Calculations on NbAu$_2$ in #191 with rMS-RPBEl yield a volume of 16.9 Å³/atom. In the lab, it shows a volume of 16.89 Å³/atom (diffraction).
Calculations on PbZrO$_3$ (PZO) in #11 with r2SCAN+rVV10 yield a volume of 13.8 Å³/atom. Experiment gives PbZrO3 (Pbam) a volume of 14.25 Å³/atom (300 K, diffraction).
Calculations on CoB (cobalt monoboride) in #187 with LDA yield a volume of 7.9 Å³/atom. Measurements on CoB (Pnma) find a volume of 7.86 Å³/atom (diffraction).
Calculations on TiZrS3Se in Pm with r2SCAN+D3(BJ) yield a volume of 21.7 Å³/atom.
With PBEsol, we obtain for SrMn$_2$Bi$_2$ in #139 (at 0.5 gigapascals) a volume of 25.6 Å³/atom.
Calculations on Nb$_2$Pd$_3$ in #71 (ε_[010] = -1.5%, uniaxial) with r2SCAN yield a volume of 15.8 Å³/atom.
With PET-OMat-S (machine-learned potential), we obtain for K$_2$V$_2$Br$_5$Cl in #38 (remark: not the ground state) a volume of 30.6 Å³/atom.
With PBEsol, we obtain for LaCoAl6 in P4/mmm a volume of 18.3 Å³/atom.